Simulation summary

IrCoCu2Al6 in P-3m1 (P-3m1 order with 33% unlike pairs) was studied in HSEsol, where its DOS within ~0.4 eV of EF equals 0.206 states/eV per atom.
Within GGA-PBEsol, ordered Sn₀.₅Ge₀.₅Si₂C₂ in Cm (biaxially strained by -3.6% in the (010) plane) is found to have a DOS within ~0.2 eV of EF of 0.068 states/eV per atom, an elastic strain energy of 42.42 meV/atom and a mean in-plane stress σ∥ (positive = tensile) of -14.48 GPa.
ordered Ga₀.₅In₀.₅P₀.₅As₀.₅ in Pmm2 (under an applied pressure of 0.5 GPa) was studied in LDA (remark: doubtful: the gap is so narrow that the bands may be crossed or inverted), where its calculated minimum vertical band gap equals 0.103 eV.
C4 Cr2 Mo1 Ta1 in Pmm2 was studied in MS2, where its calculated Eg equals 0.00 eV.
S8 Ti1 W1 Zr2 in P3̄m1 was studied in r²SCAN+D3(BJ), where its volume per atom equals 20.5 Å³/atom.
Au1 O1 in P2₁/c was studied in r²SCAN, where its unit-cell edge length b equals 3.774 Å, its c lattice constant equals 5.655 Å, its density equals 11.96 g cm⁻³ and its ∠(a, c) of the conventional cell equals 110.4 deg.
Within GGA-PBEsol, Al1 Ca1 Ni2 in P4/mmm (remark: doubtful) is found to have an average vF of 4.001 10⁵ m/s.
Pt5 V3 in P4/mmm was studied in PET-OMat-S (machine-learned potential), where its bulk modulus K equals 220 GPa.
Measurements on C2 Ca1 (P-1) find a volume of 16.32 Å³/atom (diffraction). C2 Ca1 in P1̄ was studied in LDA, where its volume per atom equals 14.8 Å³/atom.
Within EAM (force field), Fe1 Pt3 in R3̄m is found to have an elastic modulus C44 of 58.57 GPa, a Poisson's ratio (Voigt–Reuss–Hill average) of 0.376, a longitudinal sound velocity vl (polycrystalline) of 4.177 km s⁻¹, a shear sound speed (polycrystalline) of 1.863 km s⁻¹ and a Debye temperature from elastic constants of 260.2 K.
Ba1 F1 Ge1 in R3̄m was studied in PET-MAD-S 1.6 (machine-learned potential), where its shear modulus (VRH average) equals 32.24 GPa, its Hill-averaged Young's modulus equals 80.21 GPa, its Poisson's ratio (Voigt–Reuss–Hill average) equals 0.244, its longitudinal sound velocity vl (polycrystalline) equals 4.228 km s⁻¹, its shear sound speed (polycrystalline) equals 2.461 km s⁻¹ and its Debye temperature from elastic constants equals 282.6 K.
Within GGA-PBEsol, Mn3 Se6 V1 in R3̄ (under biaxial strain of +1.6% in the (0001) plane, other dimensions fixed) is found to have a DOS within ~0.2 eV of EF of 0.734 states/eV per atom, a DOS spin polarization near EF of -2.85 %, a maximum site-projected spin moment of 3.114 Bohr magnetons, an elastic strain energy of 2.717 meV/atom and a mean in-plane stress σ∥ (positive = tensile) of 1.607 GPa.
Mn3Al in P63/mmc (on the lattice of Mn3Ga) was studied in LDA (remark: doubtful), where its magnetocrystalline anisotropy per atom (positive favours an easy axis over an easy plane) equals -0.073 meV/atom, its Ku equals -1.074 MJ/m³ and its μ_orb of the most magnetic element equals 0.000 Bohr magnetons.
Within HSE06, Al1 Pb1 Y4 Zn4 in P4/m (biaxially strained by -1.6% in the (100) plane) is found to have a DOS within ~0.2 eV of EF of 0.406 states/eV per atom, an elastic strain energy of 5.513 meV/atom and a mean in-plane stress σ∥ (positive = tensile) of -2.415 GPa.
Within HSE12, ordered PtGe₀.₅Sn₀.₅ in Fdd2 (remark: doubtful: it includes the strain energy of another functional's geometry) is found to have an energy difference ΔE with respect to the Pmmn ordered configuration of 9.504 meV/atom.
rocksalt NpS was studied in LDA, where its calculated Eg equals 0.00 eV.
Bi1 Br1 Ca1 Se2 in C2/m (under biaxial strain of +1.5% in the (001) plane, other dimensions fixed) was studied in r²SCAN, where its calculated minimum vertical band gap equals 2.025 eV.
Within PET-OMAD-S (machine-learned potential), Al2 Ta3 Zr1 in Fmm2 is found to have a shear modulus (VRH average) of 69.58 GPa, a Hill-averaged Young's modulus of 180.0 GPa, a Poisson's ratio (Voigt–Reuss–Hill average) of 0.294, a longitudinal sound velocity vl (polycrystalline) of 4.691 km s⁻¹, a shear sound speed (polycrystalline) of 2.535 km s⁻¹ and a Debye temperature from elastic constants of 323.9 K.
Within MS2, BaSrCa4P2Bi2 in I4mm is found to have a volume per atom of 36.4 Å³/atom.
F5 Mn1 Rb2 in P4/mmm was studied in rSCAN, where its net spin moment equals 0.50 μB per atom.
Within M06-2X, ordered Ga₀.₁₂₅Al₀.₈₇₅P₀.₂₅As₀.₇₅ in Pm (biaxially strained by -1% in the (100) plane) is found to have a calculated minimum vertical band gap of 4.243 eV.
Within LDA, C₃₁H₁₉N₃ in Cc is found to have a mh* (harmonic average over directions) of 3.782 m₀.
Rb2GeBr4 in I4/mmm was studied in PET-MAD-S 1.6 (machine-learned potential) (remark: without LO-TO splitting), where its highest Γ-point phonon frequency equals 125 cm^-1.
BaLaNaS3 in Cmcm was studied in HSE06, where its calculated minimum vertical band gap equals 3.164 eV.
Pt4 Se8 Ta1 Te2 in P3m1 was studied in rVV10, where its elastic modulus C33 equals 38.22 GPa, its elastic modulus C44 equals 19.85 GPa and its Poisson's ratio (Voigt–Reuss–Hill average) equals 0.270.
Within PET-OMat-S (machine-learned potential), TeSe2 in P21 (remark: doubtful: it includes the strain energy of another functional's geometry) is found to have a formation energy from the elements of 0.00 eV/atom.
Within r²SCAN, tetragonal SrSnO3 in I4/mcm (+3% biaxial strain in the (001) plane, other dimensions held) (remark: doubtful) is found to have a mh* (harmonic average over directions) of 1.724 m₀.
Within r²SCAN+rVV10, As1 V1 in I4₁md is found to have a reflectance at 589 nm of 48.19 %, a refractive index at 589 nm of 3.561, a k at 589 nm of 2.586, a refractive index at 193 nm of 1.718 and a k at 193 nm of 2.961.
Ag3 Mg4 in I4/mmm was studied in OFR2, where its DOS within ~0.2 eV of EF equals 0.276 states/eV per atom.
Br3 H1 Si1 in P6₃ was studied in MACE-MPA-0+D3(BJ) (machine-learned potential) (remark: without LO-TO splitting), where its highest Γ-point phonon frequency equals 2320 cm^-1.
Cr1 Ta2 in I4/mmm (uniaxial [110] strain of -0.5%) was studied in HSEsol+SOC, where its DOS within ~0.2 eV of EF equals 0.730 states/eV per atom, its average vF equals 4.789 10⁵ m/s, its elastic strain energy equals 0.024 meV/atom and its axial stress under uniaxial loading (tensile positive) equals -0.156 GPa.
Within r²SCAN, Ca1 Pb2 Te3 in Immm (in the CaSn₂Te₃ lattice) is found to have a mh* (harmonic average over directions) of 0.163 m₀, a shear modulus (VRH average) of 27.12 GPa, a Hill-averaged Young's modulus of 69.07 GPa, a Poisson's ratio (Voigt–Reuss–Hill average) of 0.274 and a longitudinal sound velocity vl (polycrystalline) of 3.504 km s⁻¹.